{"compound": "SrMoO4", "space_group": "P21/c", "method": "r²SCAN shifted to the HSE06 gap", "RI at 589 nm (along b)": 1.93, "n (λ = 589 nm, E nearly ⊥ ab)": 1.94, "principal refractive index at 589 nm (7° from a)": 2.02, "experiment": "SrMoO4 (I41/a): refractive index 1.866 (at 1800 nm, in the basal plane, minimum deviation in a prism)"}
{"compound": "F6Fr2KRu", "space_group": "Fm-3m", "method": "r2SCAN", "ΔEf [eV atom⁻¹]": -2.6}
{"compound": "CuGa6Rh5", "space_group": "Immm", "method": "r2SCAN", "C11 [GPa]": 291, "C12 [GPa]": 159, "C13 [GPa]": 129, "C22 [GPa]": 269, "C23 [GPa]": 152, "C33 [GPa]": 278}
{"compound": "AuCu2Y6", "space_group": "Immm", "method": "r2SCAN", "density of states at the Fermi level with spin-orbit coupling [per eV per atom]": 0.82}
{"compound": "K2O2PtRb", "space_group": "Pnnm", "method": "r2SCAN", "C44 [GPa]": 16.3, "C55 [GPa]": 12.7, "C66 [GPa]": 27.5}
{"compound": "Ca2Cu3Mg", "space_group": "P6_3/mmc", "method": "r2SCAN", "distance between nearest copper atoms [Å]": 2.61, "Mg–Cu nearest-neighbor distance [Å]": 2.75, "Ca–Cu nearest-neighbor distance [Å]": 3.10}
{"compound": "Mg8ZnN6", "space_group": "P63/mcm", "method": "r2SCAN", "⟨V_Bader⟩(Mg) [Å3]": 5.4, "⟨V_Bader⟩(Zn) [Å3]": 12.2, "⟨V_Bader⟩(N) [Å3]": 21.8}
{"compound": "Cl2HSc", "space_group": "P6_3/mmc", "method": "r²SCAN+rVV10", "abs(CQ) for H [MHz]": 0.043, "highest NQR transition frequency for H [MHz]": 0.032, "zz component of the Cl electric-field-gradient tensor in its principal axis system [×10²¹ V/m²]": 1.65, "η of the EFG at Cl": 0.00, "abs(CQ) for Cl [MHz]": 3.26, "highest NQR transition frequency for Cl [MHz]": 1.63}